Calculated properties

Calculations on MoMn2N [R3m] (biaxially strained by +2% in the (11-20) plane) with r²SCAN (remark: doubtful) yield a mean atomic volume of 11.7 Å^3/atom. With PET-MAD-S 1.6 (machine-learned potential), we obtain for wurtzite GeC [P63mc] a mean atomic volume of 11.9 Å^3/atom. With r2SCAN+rVV10, we obtain for InCo2Sr2 [Immm] (antiferromagnetic order between adjacent (001) planes) a mean atomic volume of 24.8 Å^3/atom. Calculations on hexagonal GaTe (under 4 GPa pressure) with rev-vdW-DF2 yield a mean atomic volume of 27.5 Å^3/atom. In the lab, GaTe (C2/m) at ambient pressure shows a volume of 29.94 Å³/atom (diffraction).